DFT results

We ran DD-PBE0 on MgCdZn2O4 (I-42m) and found that its theoretical smallest direct gap is 2.643 eV.
When Cu₃As (tricopper arsenide) (Pm3̄m) is calculated with HSE06, the volume is 24.2 Å³ per atom. Experiment gives Cu3As (P-3c1) a volume of 13.48 Å³/atom (diffraction).